{"compound": "ordered W0.8Mo0.2", "space_group": "I4/m, no. 87", "method": "r2SCAN", "unit cell dimension a [Å]": 7.077, "unit cell dimension c [Å]": 3.167}
{"compound": "NpOSe", "space_group": "P4/nmm", "experiment": "a = 3.873, c = 6.924 Å (100 K, diffraction)", "method": "PBEsol", "unit cell dimension a [Å]": 3.817, "unit cell dimension c [Å]": 6.881}
{"compound": "TaRuCoGa", "space_group": "F-43m", "method": "PBEsol", "unit cell dimension a [Å]": 6.025, "crystal density [g cm⁻³]": 12.47, "avg. NN distance rNN [Å]": 2.609, "minimum distance between any two atoms [Å]": 2.609}
{"compound": "monoclinic AlNbO4", "space_group": "C2/m, no. 12", "system": "substitutional Cd on the Nb site, 16.7% Cd substitution", "method": "r2SCAN", "unit cell dimension a [Å]": 12.19, "lattice parameter b [Å]": 3.783, "unit cell dimension c [Å]": 6.554, "mean distance between the dopant and its 6 nearest neighbours [Å]": 2.208, "ΔV/V (per-atom volumes) [%]": 2.052}
{"compound": "Sb2AsS2", "space_group": "C2/m, no. 12", "system": "substitutional B on the As site, 1 of 6 replaced", "method": "r²SCAN+D3(BJ)", "unit cell dimension a [Å]": 10.81, "lattice parameter b [Å]": 3.930, "unit cell dimension c [Å]": 12.58, "mean distance between the dopant and its 3 nearest neighbours [Å]": 2.196, "ΔV/V (per-atom volumes) [%]": -0.693}
{"compound": "BaInSnH", "space_group": "P3m1, no. 156", "system": "substitutional Ga on the In site, 16.7% Ga substitution", "method": "HSE06", "unit cell dimension a [Å]": 4.735, "unit cell dimension c [Å]": 5.420, "average distance from the impurity site to its closest neighbour [Å]": 1.724, "ΔV/V (per-atom volumes) [%]": -1.633}
{"compound": "BaAg", "space_group": "Pnma, no. 62", "experiment": "a = 8.657, b = 4.982, c = 6.651 Å (diffraction, on the paper's own axes), density 5.68 g/cm³ (FeB type, X-ray diffraction)", "method": "r2SCAN", "unit cell dimension a [Å]": 8.738, "lattice parameter b [Å]": 4.971, "unit cell dimension c [Å]": 6.640, "crystal density [g cm⁻³]": 5.646, "avg. NN distance rNN [Å]": 3.207, "minimum distance between any two atoms [Å]": 2.961}
{"compound": "ordered W0.25Mo0.75Se0.5Te1.5", "space_group": "Cm, no. 8", "method": "r²SCAN+rVV10", "unit cell dimension a [Å]": 28.46, "lattice parameter b [Å]": 3.481, "unit cell dimension c [Å]": 6.030}